{"formula": "trigonal SrGaPO", "sg": "P3m1", "case": "cell parameters taken from BaGaPO", "xc": "GW (G0W0@r2SCAN)", "calculated band gap [eV]": 2.60}
{"formula": "ScAl2N3", "sg": "I-4m2", "case": "+2% uniaxial strain along [001]", "xc": "DD-RSH-CAM", "calculated band gap [eV]": 4.26}
{"formula": "orthorhombic PdNi3Si4", "sg": "Amm2", "xc": "HSE12s", "calculated band gap [eV]": 0.00}
{"formula": "monoclinic ordered PtSSe0.5Te0.5", "sg": "Pm", "case": "sheared by +0.75% between the [010] and [100] axes", "xc": "DFT (LDA)", "calculated band gap [eV]": 0.00}
{"formula": "PdS2Cl6", "sg": "P-1", "case": "at 2 GPa", "xc": "HSE12", "calculated band gap [eV]": 3.36}
{"formula": "trigonal Ca2MgO3", "sg": "P-3m1", "xc": "BEEF-vdW", "calculated band gap [eV]": 4.20}
{"formula": "orthorhombic ordered W0.75Mo0.25", "sg": "Cmmm", "case": "cell parameters taken from W3Cr", "xc": "DFT (LDA)", "calculated band gap [eV]": 0.00}
{"formula": "wurtzite magnesium telluride", "xc": "hybrid DFT (HSE06)", "calculated band gap [eV]": 3.30, "observed": "band gap = 3.49 eV (β, wurtzite, direct)"}
{"formula": "trigonal BaMg2N2", "sg": "P-3m1", "xc": "hybrid DFT (HSE06)", "calculated band gap [eV]": 1.98}
{"formula": "orthorhombic Ag2ZnGeS2Te2", "sg": "Fmm2", "xc": "hybrid DFT (HSE06)", "calculated band gap [eV]": 0.20}
{"formula": "MgSnN2", "sg": "Cm", "xc": "r2SCAN0", "calculated band gap [eV]": 2.61, "observed": "MgSnN2 (alloy, Fm-3m): band gap = 2.3 eV"}
{"formula": "orthorhombic PtRh3", "sg": "Pmm2", "case": "cell parameters taken from PtAu3", "xc": "HSE12s", "calculated band gap [eV]": 0.00}
{"formula": "InGa2AlSb4", "sg": "P-42m", "case": "-1% biaxial strain in the (001) plane", "xc": "CAM-B3LYP", "calculated band gap [eV]": 2.94}
{"formula": "orthorhombic Ag3Au5", "sg": "Amm2", "xc": "hybrid DFT (HSE06)", "calculated band gap [eV]": 0.00}
{"formula": "cubic antiperovskite Sr3NSb", "case": "(001)-plane biaxial strain: -3%", "xc": "AM05", "calculated band gap [eV]": 0.00, "observed": "Sr3NSb (Pm-3m): optical gap = 1.15 eV (at an unstated temperature, by diffuse reflectance, on a powder)"}
{"formula": "monoclinic ordered Cd0.25Hg0.75Se0.25S0.5Te0.25", "sg": "Cm", "xc": "hybrid DFT (HSE06)", "calculated band gap [eV]": 0.36}
{"formula": "trigonal NaLiSnF6", "sg": "P312", "case": "cell parameters taken from NaLiTiF6", "xc": "mTASK", "calculated band gap [eV]": 8.66}
{"formula": "monoclinic MgBeSe2", "sg": "Cm", "xc": "DD-r2SCANH", "calculated band gap [eV]": 4.30}
{"formula": "K2FeGeTe4", "sg": "I-42m", "xc": "PBE0-1/3", "calculated band gap [eV]": 2.25}
{"formula": "Al4NP3", "sg": "P-4m2", "case": "on the lattice of Ga4NP3", "xc": "GW (G0W0@r2SCAN)", "calculated band gap [eV]": 2.05}
{"formula": "orthorhombic GaAl5As6", "sg": "C222", "xc": "HSE12", "calculated band gap [eV]": 2.33}
{"formula": "tetragonal nickel titanium", "sg": "P4/nmm", "xc": "DFT (r2SCAN)", "calculated band gap [eV]": 0.00, "observed": "TiNi (austenite, Pm-3m): band gap = 0 eV (metallic, no gap)"}
{"formula": "Ga4BAs3Sb2", "sg": "R3m", "case": "on the lattice of Al4BAs3Sb2", "xc": "HISS", "calculated band gap [eV]": 0.00}
{"formula": "tetragonal diindium pentatelluride", "sg": "I4/m", "case": "(001)-plane biaxial strain: -3%", "xc": "hybrid DFT (HSE06)", "calculated band gap [eV]": 1.40}
{"formula": "rhombohedral ordered In0.5Al0.5N", "sg": "R3m", "case": "biaxially strained by +1.6% in the (10-10) plane, cell otherwise fixed", "xc": "DD-RSH-CAM", "calculated band gap [eV]": 1.82, "observed": "In0.5Al0.5N (alloy, wurtzite, P63mc): optical gap = 2.56 eV (film, sputtered on sapphire, degenerate n-type 10^20-10^21 cm-3, Burstein-Moss shifted)"}
{"formula": "tetragonal NaAg2PoF", "sg": "P4/mmm", "xc": "HISS", "calculated band gap [eV]": 0.00}
{"formula": "tetragonal Pt6GaGe", "sg": "I-42m", "xc": "DFT (r2SCAN)", "calculated band gap [eV]": 0.00}
{"formula": "monoclinic ordered Sc0.6Ga0.4N", "sg": "C2/m", "xc": "evGW0@r2SCAN", "calculated band gap [eV]": 2.27}
{"formula": "hexagonal ferrous sulfide", "sg": "P63/mmc", "xc": "hybrid DFT (HSE06)", "remark": "doubtful", "calculated band gap [eV]": 1.06, "observed": "FeS (P-62c): band gap = 0.1 eV (p-type)"}
{"formula": "rhombohedral ordered In0.4Ga0.4Al0.2P", "sg": "R3m", "xc": "DFT (PBEsol)", "calculated band gap [eV]": 0.87}
{"formula": "orthorhombic ordered GaP0.5Sb0.5", "sg": "Pmn21", "xc": "DFT (PBEsol)", "calculated band gap [eV]": 0.00}
{"formula": "Bi2Te3-type diindium tritelluride", "sg": "R-3m", "case": "under uniaxial strain of +4.5% in the [11-20] direction", "xc": "HSE06+D3(BJ)", "calculated band gap [eV]": 0.00, "observed": "unstrained In2Te3 (α, cubic, F-43m): band gap = 1.02 eV"}